Calculations on the magnesium cobalt tungsten oxide Mg₂CoWO₆ (R3, #146) with r2SCAN+U yield a total magnetic moment per atom of 0.00 μ_B/atom.

With DFT-r2SCAN, we obtain for Li4Pt2SnSi (P-4m2) a total magnetic moment per atom of 0.00 μ_B/atom.

With DFT-r2SCAN, we obtain for YCoN2 (P4/mmm) a volume of 11.5 Å³/atom.

With r2SCAN+U, we obtain for SrFeO₂F (Ima2, #46) a volume of 12.5 Å³/atom.

With DFT-r2SCAN, we obtain for K₂NbHO₃ (I4mm, #107) a total magnetic moment per atom of 0.00 μ_B/atom.

With DFT-r2SCAN, we obtain for Gd₄CBi₂ (I4/mmm, #139) a maximum local magnetic moment of 7.13 Bohr magnetons, a μ0M of 1.81 T, a magnitude of the spin polarization at the Fermi level of 89 % and a FM stabilisation energy against the most favourable competing order of 18 meV per magnetic atom.

With HSEsol, we obtain for the barium copper scandium sulfide BaCuScS₃ (Cmcm, #63) a calculated bandgap of 1.66 eV. In experiments on it, the optical gap is 2.06 eV (at an unstated temperature, by diffuse reflectance, on a powder).

Calculations on Tl2Ag3InTe4 (P-3m1) with r2SCAN+rVV10 yield a B0 of 34 GPa.